Calculated properties

Q: What does MACE-MPA-0 (machine-learned potential) give for the Hf-Au compound Hf5Au3 (P4/mmm, tetragonal)?
A: The bulk modulus is 142 GPa.

Task: estimate the MACE-MPA-0 (machine-learned potential) result for Zn3InAlSe6 (R3) (+3% biaxial strain in the (0001) plane, other dimensions held).
Answer: energy relative to the unstrained cell 13.57 meV/atom and mean in-plane stress, positive in tension 2.590 GPa

Task: estimate the vdW-DF2 result for the Ni-Au-In-Sn compound Ni8AuInSn2 (P3m1, trigonal) (at 16 GPa).
Answer: density of states within about 0.4 eV of the Fermi level 0.857 states/eV per atom

Task: estimate the r²SCAN result for the Pt-Fe compound PtFe15 (Pm-3m, cubic) (+1% uniaxial strain along [001]).
Answer: density of states within about 0.4 eV of the Fermi level 0.608 states/eV per atom, spin polarisation near the Fermi level -44.14 % and largest spin moment on one atom 2.707 μB

In the lab, GaAsO4 (P3121) shows a formation enthalpy of -240.6 kcal/mol (298 K).
Q: What does r²SCAN give for gallium arsenate (C2/m, monoclinic)?
A: The formation energy is -1.55 eV/atom.

Q: What does rev-vdW-DF2 give for MgAl2GeO6 (P-3m1, trigonal) (-0.8% biaxial strain in the (0001) plane)?
A: The volume is 10.6 Å³/atom.

Task: estimate the HSE06 result for Sr2Mg2ZnHg3Si4 (Cm, monoclinic) (Cm order with 50% unlike pairs) (remark: doubtful: it includes the strain energy of another functional's geometry).
Answer: formation energy -0.18 eV/atom

Q: What does HSE06 give for Rb4AuH3 (rubidium gold hydride) (Fmmm, orthorhombic) (remark: doubtful: the cells may differ in a second way, such as a distortion that only some of them made, so their differences needn't come from the stated change)?
A: The computed smallest direct gap is 2.484 eV.

Q: What does PBEsol give for Pb2MnZnO2SeS (P3m1, trigonal)?
A: The formation energy is -0.86 eV/atom.

Experimentally, Mg2PN3 (Cmc21) has a band gap of 5.0 eV (powder, diffuse reflectance).
Q: What does DSH give for Mg2PN3 (Cmce, orthorhombic)?
A: The computed band gap is 5.17 eV.

Task: estimate the MACE-MPA-0 (machine-learned potential) result for UCoGe (uranium cobalt germanide) (P6_3/mmc, hexagonal).
Answer: formation energy -0.31 eV/atom

Task: estimate the HSEsol result for Cr2PtB2 (Immm) (remark: not the ground state; doubtful).
Answer: density of states within about 0.2 eV of the Fermi level 0.371 states/eV per atom

Task: estimate the vdW-DF3-opt2 result for the Cr-Rh compound CrRh (R-3m, rhombohedral) (remark: not the ground state; doubtful; without LO-TO splitting).
Answer: highest zone-center phonon frequency 199 cm-1

Q: What does HSE06 give for Sr2PdLiAs2 (strontium palladium lithium arsenide) (P-6m2, hexagonal) (remark: doubtful: it includes the strain energy of another functional's geometry)?
A: The formation energy is -1.12 eV/atom.

Q: What does PBEsol give for CsY2TlTe4 (cesium yttrium thallium telluride) (P-6m2, hexagonal)?
A: The mean electron effective mass is 0.49 m_e.

Task: estimate the PBEsol result for the La-Ni-Ga compound LaNiGa5 (P4/mmm, tetragonal).
Answer: bulk modulus 85 GPa

Task: estimate the WC result for the Ti-Al compound TiAl7 (Fm-3m, cubic).
Answer: volume 16.0 Å³/atom

Task: estimate the r²SCAN+rVV10 result for MoSn3S8 (molybdenum tin sulfide) (P3m1, trigonal).
Answer: computed band gap 0.00 eV

Q: What does PBEsol give for the Ti-Rh-Pd compound Ti6RhPd (Pm-3, cubic)?
A: The lowest optical phonon at the zone centre (negative if imaginary) is 120.0 cm⁻¹.

Q: What does r²SCAN+D3(BJ) give for Ga2TeS (R3m) (-2% uniaxial strain along [1-100])?
A: The volume is 25.6 Å³/atom.

In experiments on TiO2 (rutile, P42/mnm), the formation enthalpy is -945 kJ/mol (298.15 K).
Task: estimate the LDA result for baddeleyite-type TiO2 (P21/c) (remark: doubtful: it includes the strain energy of another functional's geometry).
Answer: formation energy -3.43 eV/atom

Task: estimate the PBEsol result for Mn4NiIr3 (I4/mmm).
Answer: shear modulus (Hill average) 71.94 GPa, Young's modulus (Hill average) 193.9 GPa, elastic constant C11 378.1 GPa, elastic constant C12 75.06 GPa, elastic constant C13 192.6 GPa and elastic constant C33 239.1 GPa

Task: estimate the r²SCAN result for Li2Al2SiS6 (Cc, monoclinic).
Answer: volume 20.6 Å³/atom

Task: estimate the r²SCAN+rVV10 result for V2S3Se (P3m1, trigonal) (on the lattice of Cr2S3Se).
Answer: net magnetic moment 0.32 μB/atom

Q: What does SevenNet-0 (machine-learned potential) give for half-Heusler TiPdGe (remark: without LO-TO splitting)?
A: The highest zone-center phonon frequency is 192 cm-1.

Task: estimate the rev-vdW-DF2 result for Pt3Se4 (platinum selenide) (R-3m, rhombohedral).
Answer: lattice constant a 3.772 Å, lattice constant c 34.25 Å, density 10.64 g/cm³ and mean distance to the nearest neighbour 2.494 Å

Task: estimate the r²SCAN result for TiZnAl (P63/mmc).
Answer: lattice constant a 4.251 Å, lattice constant c 5.867 Å, density 5.072 g/cm³ and mean distance to the nearest neighbour 2.589 Å

Q: What does SevenNet-l3i5 (machine-learned potential) give for the Zn-Sc-Zr compound ZnSc2Zr (P4/mmm, tetragonal)?
A: The shear modulus (Hill average) is 22.92 GPa, the Young's modulus (Hill average) is 61.38 GPa, the elastic constant C11 is 94.40 GPa, the elastic constant C12 is 42.41 GPa, the elastic constant C13 is 53.58 GPa and the elastic constant C33 is 83.12 GPa.

Q: What does rVV10 give for C7H5Br2NO2 (P-1, triclinic) (-1.5% uniaxial strain along [001])?
A: The hole mass (harmonic mean over directions) is 2.891 m_e, the energy relative to the unstrained cell is 0.040 meV/atom and the uniaxial stress, positive in tension is -0.066 GPa.

Q: What does PBEsol give for the Fe-Co-Ni compound Fe4Co3Ni (I4/mmm, tetragonal)?
A: The volume is 11.0 Å³/atom.

Task: estimate the PBEsol result for the Ce-Pt-Au-In compound Ce4Pt3AuIn2 (Amm2, orthorhombic).
Answer: lowest optical phonon at the zone centre (negative if imaginary) 53.64 cm⁻¹

Task: estimate the HSE06 result for the Y-Pd-In compound Y6PdIn2 (P-62m, hexagonal).
Answer: density of states within about 0.2 eV of the Fermi level 0.858 states/eV per atom